First-principles data

V5Mn5Si6 (P31m) was studied in MACE-MPA-0 (machine-learned potential) (remark: not the ground state), where its Voigt–Reuss–Hill shear modulus equals 94.63 GPa, its Young's modulus (Voigt–Reuss–Hill average) equals 236.3 GPa, its elastic constant C11 equals 298.7 GPa, its elastic constant C12 equals 124.8 GPa, its elastic constant C13 equals 66.84 GPa and its elastic constant C33 equals 298.7 GPa.
LaInSeTe (R3m, #160) (on the lattice of LaInSTe) was studied in HSE06@PBE, where its theoretical min. direct gap equals 1.635 eV.
Within PET-OMat-S (machine-learned potential), a sheet of SnMoSe3Te is found to have a formation energy from the elements of -0.20 eV atom⁻¹.
Ni2AuSn (Pm-3m) was studied in PBE, where its mean density of states in a window of roughly ±0.4 eV centred on E_F equals 0.556 states/eV per atom and its total energy with respect to the Fm3̄m-ordered phase equals 54.61 meV/atom.
Within HSE06@PBE, wurtzite magnesium telluride is found to have a theoretical band-gap energy of 3.28 eV. Experimentally, it has a band gap of 3.49 eV (β, wurtzite, direct).
Within PBEsol, VMn₂Si (Fm3̄m, #225) is found to have a formation energy from the elements of -0.59 eV atom⁻¹.
RbAuSe (Cmcm, #63) was studied in MACE-MPA-0 (machine-learned potential), where its average volume per atom equals 34.9 A^3/atom. As measured, it has a volume of 31.76 Å³/atom (diffraction).
Pt₄SiGe₃ (Pm, #6) was studied in PBE, where its mean density of states in a window of roughly ±0.2 eV centred on E_F equals 0.258 states/eV per atom.
TaNbO5 (Pm) (+2.4% biaxial strain in the (010) plane) was studied in HSE06@PBE, where its theoretical min. direct gap equals 4.572 eV.
NbWS4 (Cmmm) was studied in PBE, where its theoretical band-gap energy equals 0.00 eV.
Within PW91, ReZn (Pm3̄m, #221) (on the lattice of MnZn) is found to have a mean density of states in a window of roughly ±0.2 eV centred on E_F of 0.778 states/eV per atom and an average electron speed at the Fermi level of 6.026 10⁵ m/s.
InAlP₂ (P6̄m2, #187) was studied in PBE+D3(BJ), where its average electron speed at the Fermi level equals 3.610 10⁵ m/s.
Ta₂WPtSi₄ (Pm, #6) was studied in r2SCAN (remark: doubtful: it includes the strain energy of another functional's geometry), where its formation energy from the elements equals -0.18 eV atom⁻¹.
Within PBE+D3(BJ), GaInSb₂ (P3m1, #156) is found to have a theoretical band-gap energy of 0.00 eV. When Ga0.5In0.5Sb (alloy, F-43m) is measured, the band gap is 0.34 eV.
Ag₂Nb₂O₃Se₃ (R3, #146) (on the lattice of Na2Nb2O3Se3) was studied in optB86b-vdW, where its mean density of states in a window of roughly ±0.2 eV centred on E_F equals 0.588 states/eV per atom.
Within PBE0, In4Te2SeS (P3m1) (-1.5% biaxial strain in the (0001) plane) is found to have a theoretical min. direct gap of 1.589 eV.